{"formula": "W3Ta2N5", "sg": "Cm, #8", "case": "-1.5% (010) biaxial strain", "xc": "GGA-PBEsol", "DOS within ~0.2 eV of E_F [states/eV per atom]": 0.414, "strain-induced change in total energy [meV/atom]": 12.46, "average in-plane normal stress (+ tensile, − compressive) [GPa]": -12.86}
{"formula": "Mn3Zr2Si4", "sg": "Cmce, #64", "xc": "GGA-PBE", "max. atomic spin moment m_s [Bohr magnetons]": 1.780}
{"formula": "H12CuSnN2O6", "sg": "P-1", "case": "-3% biaxial strain in the (100) plane", "xc": "MS2", "magnetic moment [μB per atom]": 0.05}
{"formula": "Li2H2OTe", "sg": "Pm, #6", "xc": "GGA-PBEsol", "cell volume per atom [Å^3/atom]": 13.0}
{"formula": "ZnSiO3", "sg": "Cm", "case": "+2% uniaxial strain along [001], other dimensions held", "xc": "GGA-PBEsol", "average nearest-neighbor distance [Å]": 1.741, "shortest bond length from Si to its first coordination sphere [Å]": 1.613, "maximum first-shell Si–neighbour separation r_max [Å]": 1.872}
{"formula": "ZrSiC2", "sg": "R3m, #160", "case": "under uniaxial strain of +2.25% in the [0001] direction, other dimensions fixed", "xc": "WC", "strain-induced change in total energy [meV/atom]": 6.830, "axial stress under uniaxial loading (tensile positive) [GPa]": 7.648}
{"formula": "O1-NiO2", "sg": "P-3m1", "case": "-0.75% biaxial strain in the (0001) plane", "xc": "r2SCAN+rVV10", "remark": "without LO-TO splitting", "highest Γ-point phonon frequency [1/cm]": 691}
{"formula": "In2Cu3Ni3", "sg": "R-3m, #166", "xc": "MACE-MPA-0 (machine-learned potential)", "remark": "without LO-TO splitting", "highest Γ-point phonon frequency [1/cm]": 205}
{"formula": "Mo2O3S3", "sg": "C2/m, #12", "xc": "GGA-PBEsol", "shortest bond length from O to its first coordination sphere [Å]": 1.862, "maximum first-shell O–neighbour separation r_max [Å]": 1.899}
{"formula": "SnGe4Si", "sg": "Imm2, #44", "case": "-1% (001) biaxial strain", "xc": "SevenNet-l3i5 (machine-learned potential)", "cell volume per atom [Å^3/atom]": 24.6}
{"formula": "TaNbMo2S8", "sg": "Pm", "case": "-3.6% uniaxial strain along [010], other dimensions held", "xc": "r2SCAN+D3(BJ)", "DOS within ~0.4 eV of E_F [states/eV per atom]": 0.465, "strain-induced change in total energy [meV/atom]": 18.09, "axial stress under uniaxial loading (tensile positive) [GPa]": -8.951}
{"formula": "AlGa2ScO6", "sg": "Cm, #8", "xc": "GLLB-SC", "remark": "doubtful", "direction-averaged hole mass m_h (harmonic mean) [m0]": 1.521}
{"formula": "PtTi3Si4", "sg": "Pm, #6", "case": "biaxially strained by +1.5% in the (010) plane, cell otherwise fixed", "xc": "PET-OMAD-S (machine-learned potential)", "strain-induced change in total energy [meV/atom]": 6.573, "average in-plane normal stress (+ tensile, − compressive) [GPa]": 4.622}
{"formula": "AgAlTe2", "sg": "R-3m", "xc": "GGA-PBE", "theoretical density [g cm⁻³]": 6.465, "average nearest-neighbor distance [Å]": 2.889, "lattice constant a [Å]": 4.092, "lattice parameter c [Å]": 20.72, "average nearest-neighbor distance at the 6-coordinate Ag site [Å]": 3.008}
{"formula": "Cd2AsCl", "sg": "R3m, #160", "xc": "PBE+D3(BJ)", "calculated bandgap energy [eV]": 0.00}
{"formula": "GeSi5", "sg": "Pm, #6", "case": "[010], [001] shear strain component = +3.6%", "xc": "MACE-MPA-0 (machine-learned potential)", "strain-induced change in total energy [meV/atom]": 3.469, "shearing stress [GPa]": 1.482}
{"formula": "SnZr3", "sg": "Fm-3m, #225", "case": "uniaxial strain ε = +4.5% along [111]", "xc": "GGA-PBEsol", "softest optical mode frequency at q = 0 (negative if unstable) [1/cm]": 100.0}
{"formula": "Al3GaZn2O8", "sg": "Cm, #8", "case": "under uniaxial strain of +3% in the [010] direction, other dimensions fixed", "xc": "MACE-MPA-0 (machine-learned potential)", "strain-induced change in total energy [meV/atom]": 7.681, "axial stress under uniaxial loading (tensile positive) [GPa]": 7.679}
{"formula": "HfTi2Nb2N5", "sg": "R3m", "xc": "GGA-PBEsol", "remark": "doubtful", "DOS within ~0.2 eV of E_F [states/eV per atom]": 0.384}
{"formula": "Hf5Al2C3", "sg": "R-3m", "xc": "SevenNet-l3i5 (machine-learned potential)", "remark": "without LO-TO splitting", "highest Γ-point phonon frequency [1/cm]": 646}
{"formula": "LiBO2", "sg": "I-42d", "xc": "PET-OMAD-S (machine-learned potential)", "cell volume per atom [Å^3/atom]": 7.2, "experimental value": "LiBO2 (P21/c): volume = 9.26 Å³/atom (diffraction)"}
{"formula": "AlNaCs2Cl6", "sg": "Fm-3m, #225", "case": "biaxially strained by -3% in the (001) plane, cell otherwise fixed", "xc": "SevenNet-l3i5 (machine-learned potential)", "strain-induced change in total energy [meV/atom]": 8.477, "average in-plane normal stress (+ tensile, − compressive) [GPa]": -1.735}
{"formula": "GeSiO4", "sg": "C2, #5", "case": "biaxially strained by +2.4% in the (001) plane, cell otherwise fixed", "xc": "GLLB-SC", "CBM effective mass [m0]": 0.65}
{"formula": "Ba2HfZrO6", "sg": "P4/mmm", "case": "-1.5% uniaxial strain along [110]", "xc": "AM05", "calculated direct band gap [eV]": 3.361}